First-principles data

ScAgBr4 (P2/m, monoclinic), -1.6% uniaxial strain along [001]; PBE+D3(BJ) (remark: doubtful); electron effective mass: 1.51 mₑ
Ge3N4 (germanium nitride) (I-43d, cubic), +2.4% uniaxial strain along [110]; MACE-MPA-0 (machine-learned potential); V/N: 11.9 Å^3/atom
Ge3C (P3m1, trigonal), +1.6% biaxial strain in the (0001) plane, other dimensions held; PBE; mean nearest-neighbour distance: 2.163 angstrom; min. Ge–1NN distance: 2.027 angstrom; maximum distance from Ge to its first-shell neighbors: 2.500 angstrom
zavaritskite (BiOF) (P4/nmm); LDA; V/N: 14.1 Å^3/atom [observed: volume = 14.66 Å³/atom (diffraction)]